First-principles data

Sn2ClF3 (P2_13, no. 198) by DFT (r2SCAN) => magnetic moment per atom 0.00 μB/atom
Ti2N2IBr (Cmcm) by r2SCAN+D4 => theoretical EP at the smallest direct gap 0.23 eV
Bi2O3 (Iba2, no. 45) by r2SCAN+rVV10 => theoretical band-gap energy 2.35 eV [measured: Bi2O3 (phase not stated): band gap = 2.8 eV (n-type)]
SnWO4 (P2/c) by DFT (r2SCAN) => formation energy -1.98 eV per atom [measured: SnWO4 (phase not stated): formation enthalpy = -1163 kJ/mol (298 K)]
Ni3MnO4 (I4/mmm, no. 139) by r2SCAN+U => maximum atomic magnetic moment μ_max 4.16 μ_B, magnetization 0.00 T, min(E_non-FM) − EFM -87 meV per magnetic atom
HfTiZnB2 (Amm2) by DFT (r2SCAN) => V/N 12.1 Å3/atom
LuHI2 (R3m) by r2SCAN+D4 => formation energy -1.28 eV per atom
CaCd3Ge4P8 (P-4, no. 81) by a learned potential, quasi-harmonic to first order, on a structure that the potential relaxed and DFT didn't => average linear thermal expansion coefficient at 300 K (machine-learning potential) 2.5 ppm/°C, mean linear thermal expansion coefficient from 300 to 1000 K predicted by a machine-learning potential 3.3 ppm/°C, Grüneisen γ (300 K, ML potential) 0.33, αV KT (300 K, ML potential) 0.54 MPa/K, linear thermal expansion coefficient along the a axis at 300 K from a machine-learning potential 9.3 ppm/°C, linear thermal expansion coefficient along the b axis at 300 K from a machine-learned potential 9.3 ppm/°C
TlIBr2 (R-3m) by r2SCAN, of the electrons alone => birefringence 0.758, refr. index 2.342
RbTlBr4 (I4_1/a, no. 88) by DFT (r2SCAN) => high-frequency dielectric constant 3.16, frequency of the softest optical mode at the Brillouin-zone center 24 cm-1, highest zone-centre vibrational frequency including the LO shift 199 cm-1
BaGeAs2 (I-42d, no. 122) by hybrid DFT (HSE06) => theoretical minimum direct band gap 1.01 eV
CrSI (F-43m, no. 216) by r2SCAN+rVV10 => electron density-of-states effective mass 0.70 m_e, smallest principal value of the conduction-band effective mass tensor 0.57 m_e, heaviest principal electron mass 0.57 m_e, interband spacing to the next-higher band at the electron band edge 0.41 eV, density of states effective mass of holes mdh 13.48 m_e, effective hole mass mh* along the direction of smallest mass 3.10 m_e
CrB-type MoB by r2SCAN, from the Fermi surface => average plasma frequency ωp 6.87 eV
Zr7Zn (P-6m2, no. 187) by DFT-PBEsol => magnetic moment per atom 0.00 μB/atom
hexagonal InGaO3 (P6_3/mmc, no. 194) by DFT (r2SCAN) => V/N 11.5 Å3/atom [measured: volume = 11.42 Å³/atom (diffraction)]
AlCl3F6 (R-3, no. 148) by HSE06, of the electrons alone, at long wavelengths => birefringence 0.205, refr. index 1.415